DFT results

Calculations on CdI2-type NiO$_2$ with r2SCAN+D3(BJ) (remark: doubtful) yield a unit cell dimension c of 4.393 Å. With r2SCAN, we obtain for MgB$_2$GeN$_4$ (space group I$\bar{4}$2m, tetragonal) (+1.2% uniaxial strain along [100]) a unit cell dimension c of 8.385 Å, a mass density of 4.261 g/cm^3, an average distance from each atom to its closest neighbor of 1.712 Å, a shortest Ge nearest-neighbour distance of 1.853 Å, a distance from Ge to its farthest first-shell neighbor of 1.853 Å and an average transverse strain of -0.358 %. Calculations on HgIn$_4$Sb$_4$S (space group R3m, rhombohedral) (+1% uniaxial strain along [1-100]) with PBEsol yield a unit cell dimension c of 54.82 Å, a mass density of 5.925 g/cm^3, an average distance from each atom to its closest neighbor of 2.728 Å, a shortest In nearest-neighbour distance of 2.488 Å, a distance from In to its farthest first-shell neighbor of 2.824 Å and an average transverse strain of -0.311 %. With PBEsol, we obtain for BiTlF6 (space group R-3) (+1.2% biaxial strain in the (10-10) plane) a unit cell dimension c of 15.56 Å, a mass density of 5.540 g/cm^3, an average distance from each atom to its closest neighbor of 2.186 Å, a shortest Tl nearest-neighbour distance of 2.175 Å, a distance from Tl to its farthest first-shell neighbor of 2.178 Å and a relative change in the (10$\bar{1}$0) interplanar spacing of -0.375 %. With r2SCAN, we obtain for K$_2$Ba$_2$BiSb (space group P$\bar{4}$m2, tetragonal) (-2.25% biaxial strain in the (100) plane) a unit cell dimension c of 16.25 Å, a mass density of 4.064 g/cm^3, an average distance from each atom to its closest neighbor of 3.536 Å, a shortest Sb nearest-neighbour distance of 3.519 Å, a distance from Sb to its farthest first-shell neighbor of 3.591 Å and a relative change in the (100) interplanar spacing of 1.925 %. With r2SCAN, we obtain for Ga$_2$CS (space group I$\bar{4}$2d, tetragonal) (-2.4% biaxial strain in the (100) plane) (remark: doubtful: two programs disagree under PBEsol) a unit cell dimension c of 9.575 Å, an average distance from each atom to its closest neighbor of 2.066 Å, a shortest C nearest-neighbour distance of 1.958 Å and a distance from C to its farthest first-shell neighbor of 1.961 Å. In the lab, AuAgF6 (R-3) shows a = 5.284, c = 15.045 Å (299 K, synchrotron powder XRD). With HSE06, we obtain for AuAgF$_6$ (space group R$\bar{3}$, rhombohedral) a unit cell dimension c of 14.93 Å, a mass density of 4.841 g/cm^3 and an average distance from each atom to its closest neighbor of 1.968 Å. Calculations on Mg2CuAlSe4 (space group I-42m) (+3% biaxial strain in the (100) plane) with HSE06 yield a unit cell dimension c of 11.83 Å, a mass density of 3.841 g/cm^3, an average distance from each atom to its closest neighbor of 2.469 Å, a shortest Se nearest-neighbour distance of 2.416 Å, a distance from Se to its farthest first-shell neighbor of 2.585 Å and a relative change in the (100) interplanar spacing of -3.985 %. With PBEsol, we obtain for SnHgS$_2$ (space group P3m1, trigonal) (remark: doubtful) a unit cell dimension c of 9.288 Å. With HSE06, we obtain for B$_2$PAs (space group P$\bar{4}$m2, tetragonal) (+0.75% biaxial strain in the (100) plane) a unit cell dimension c of 4.685 Å, a mass density of 4.167 g/cm^3, an average distance from each atom to its closest neighbor of 2.002 Å, a shortest As nearest-neighbour distance of 2.051 Å, a distance from As to its farthest first-shell neighbor of 2.059 Å and a relative change in the (100) interplanar spacing of -0.184 %. With r2SCAN, we obtain for Ca2AuCuP2 (space group P-6m2) (-0.5% biaxial strain in the (10-10) plane) a unit cell dimension c of 7.880 Å, a mass density of 5.698 g/cm^3, an average distance from each atom to its closest neighbor of 2.618 Å, a shortest P nearest-neighbour distance of 2.389 Å, a distance from P to its farthest first-shell neighbor of 2.403 Å and a relative change in the (10$\bar{1}$0) interplanar spacing of 0.321 %. With HSE06, we obtain for BaSrLaRuO6 (space group R3) (-1.5% uniaxial strain along [11-20]) (remark: not the ground state) a unit cell dimension c of 14.47 Å, a mass density of 6.176 g/cm^3, an average distance from each atom to its closest neighbor of 2.124 Å, a shortest Ru nearest-neighbour distance of 1.942 Å, a distance from Ru to its farthest first-shell neighbor of 1.960 Å and an average transverse strain of 0.658 %. In the lab, unstrained AlP (zincblende, F-43m) shows a density of 2.401 g/cm³. With r2SCAN, we obtain for AlP (space group P4$_2$/mnm, tetragonal) (+1.5% biaxial strain in the (100) plane) a unit cell dimension c of 3.951 Å, a mass density of 2.217 g/cm^3, an average distance from each atom to its closest neighbor of 2.371 Å, a shortest Al nearest-neighbour distance of 2.371 Å, a distance from Al to its farthest first-shell neighbor of 2.400 Å and a relative change in the (100) interplanar spacing of -1.639 %. Calculations on CuScBiCrO$_6$ (space group Cm, monoclinic) with r2SCAN (remark: doubtful: two programs disagree under PBEsol) yield a unit cell dimension c of 5.107 Å and a lattice angle β of the conventional cell of 119.9 deg. Calculations on RbYS$_2$ (space group P6$_3$/mmc, hexagonal) (+1.5% biaxial strain in the (10-10) plane) with HSE06 yield a unit cell dimension c of 15.54 Å, a mass density of 3.547 g/cm^3, an average distance from each atom to its closest neighbor of 2.911 Å, a shortest S nearest-neighbour distance of 2.762 Å, a distance from S to its farthest first-shell neighbor of 2.785 Å and a relative change in the (10$\bar{1}$0) interplanar spacing of -0.837 %. With PBEsol, we obtain for CsKPF6 (space group P3m1) (remark: doubtful) a unit cell dimension c of 5.457 Å.